Calculated properties

Within HSE06@PBE, the (010) monoclinic Cd3HgTe5Zn surface (No. 8) (slab thickness = 4.5 Å) is found to have a theoretical smallest direct gap of 2.569 eV.
A sheet of beta-GaSe (P63/mmc) (3 layers) was studied in LDA, where its theoretical smallest direct gap equals 1.334 eV. In the lab, bulk GaSe (P63/mmc) shows a smallest direct gap of 1.97 eV (powder, diffuse reflectance).
Cd4ZnTe5 (Imm2) was studied in PBE0@PBE, where its theoretical smallest direct gap equals 1.957 eV. Experimentally, Cd0.8Zn0.2Te (alloy, F-43m) has an optical gap of 1.57 eV (300 K, transmission cut-on energy, optical transmission).
alpha-quartz GeO2 (No. 152) was studied in optB88-vdW, where its theoretical smallest direct gap equals 3.100 eV. Experiment gives it a band gap of 6.6 eV (hexagonal, quartz type).
Within HSE06, the (110) tetragonal BrCaPSr surface (No. 123) (slab thickness = 12.3 Å) is found to have a theoretical smallest direct gap of 1.185 eV.
the (11-20) trigonal AsGaIn3N3 surface (No. 156) (slab thickness = 8.9 Å) was studied in HSE06 (remark: doubtful: the gap is so narrow that the bands may be crossed or inverted), where its theoretical smallest direct gap equals 0.545 eV.
Within HSE06, the (11-20) wurtzite BN surface (slab thickness = 5.1 Å) is found to have a theoretical smallest direct gap of 5.377 eV. As measured, BN (hexagonal (layered), P63/mmc) has a smallest direct gap of 6.42 eV (film, 300 K, photocurrent excitation spectroscopy).
the (100) monoclinic O3SSc4Se2 surface (No. 5) (slab thickness = 8.8 Å) was studied in r2SCAN+D3(BJ) (remark: doubtful: the cells may differ in a second way, such as a distortion that only some of them made, so their differences needn't come from the stated change), where its theoretical smallest direct gap equals 1.804 eV.
the (10-10) B4 MgSe surface (slab thickness = 7.3 Å) was studied in HSE06@PBE, where its theoretical smallest direct gap equals 3.698 eV. Experiment gives bulk MgSe (zincblende, F-43m) a band gap of 4.0 eV.
A sheet of TiSSe (P-3m1) (2 layers) was studied in PBE+D3(BJ), where its theoretical smallest direct gap equals 0.684 eV.
Within PBEsol, the (110) thortveitite-type In2O7Si2 surface (slab thickness = 15.7 Å) is found to have a theoretical smallest direct gap of 2.312 eV.
Within HSEsol, the (11-20) surface of SnSi3 (R3m) (8.1 Å film, hydrogen-capped) is found to have a theoretical smallest direct gap of 1.712 eV.
monoclinic PdPtSe4 (No. 14) was studied in GLLB-SC, where its theoretical smallest direct gap equals 1.215 eV.
Within vdW-DF-cx, a sheet of Ga3SeS2 (C2/m) (1 layer) is found to have a theoretical smallest direct gap of 2.460 eV.
A sheet of Pb2SnO3 (P21/m) (2 layers) was studied in HSE06@PBE, where its theoretical smallest direct gap equals 2.646 eV.
Within HSE06@PBE, a sheet of W2SSe3 (P21/m) (2 layers) is found to have a theoretical smallest direct gap of 1.862 eV.
the (001) cubic BiNaSe2 surface (No. 227) (slab thickness = 9.1 Å) was studied in HSE06@PBE, where its theoretical smallest direct gap equals 2.162 eV.
Within HSE06@PBE, the (010) orthorhombic Al2AsGaP2 surface (No. 44) (slab thickness = 11.8 Å) is found to have a theoretical smallest direct gap of 2.413 eV.
Within PBE, the (11-20) trigonal AsIn3PSb surface (No. 156) (slab thickness = 6.5 Å) is found to have a theoretical smallest direct gap of 0.593 eV.
The (110) surface of SnS2 (I-42d) (8.1 Å film) was studied in HSE06@PBE, where its theoretical smallest direct gap equals 2.709 eV. Measurements on bulk SnS2 (P-3m1) find a smallest direct gap of 2.88 eV (optical measurement).
Within PBEsol, the (11-20) rhombohedral Hg5SSe2Te2 surface (No. 160) (slab thickness = 8.8 Å) is found to have a theoretical smallest direct gap of 0.605 eV.
A sheet of InS (P63/mmc) (2 layers) was studied in PBEsol+D3(BJ), where its theoretical smallest direct gap equals 1.393 eV. Experiment gives bulk InS (β, orthorhombic) a smallest direct gap of 2.58 eV.
Within r2SCAN, a (0001)-oriented surface of lonsdaleite (C) (12.5 Å slab, dangling bonds saturated with H) is found to have a theoretical smallest direct gap of 2.753 eV. Measurements on bulk C (diamond, Fd-3m) find a smallest direct gap of 7.12 eV (single crystal, 133 K, reflectance).
The (11-20) surface of KNaI2 (R-3m) (9.4 Å film) was studied in LDA, where its theoretical smallest direct gap equals 3.618 eV.